Computed values

Compound	Symmetry	System	Theory	Remark	Mean atomic volume [Å^3/atom]	expt.
trigonal NbPt2SSe5	P3m1, trigonal	3 GPa	GFN1-xTB (tight binding)	-	16.9	-
cubic Hf4BP3	Pm-3m, cubic	6 GPa	MS1	-	16.2	-
RhSb2	P21/c	+1.2% uniaxial strain along [100]	r2SCAN	-	22.3	unstrained RhSb2 (P21/c): volume 21.58 Å³/atom (diffraction)
trigonal InSnCu2	P-3m1, trigonal	ordered P-3m1 structure with 25% unlike-atom pairs	PBEsol	-	18.2	-
tetragonal MnCo2Tl3	P4/mmm, tetragonal	-	HISS	doubtful	20.7	-
HfNb2MoC4	C2/m	-1.5% uniaxial strain along [001]	MS-PBEl	-	11.1	-
orthorhombic MnNi	Cmmm, orthorhombic	-	MEAM (force field)	-	11.7	MnNi (P4/mmm): volume 11.89 Å³/atom (diffraction)
cubic CsSbN2	Fd-3m, cubic	1 GPa	r²SCAN+D3(BJ)	-	21.6	-